1T-HfSe2, +4.5% shear strain between [1-100] and [0001] by GLLB-SC -> theoretical E_g (direct) 2.131 eV [expt.: unstrained HfSe2 (1T, P-3m1): smallest direct gap 2.02 eV (reflectivity)]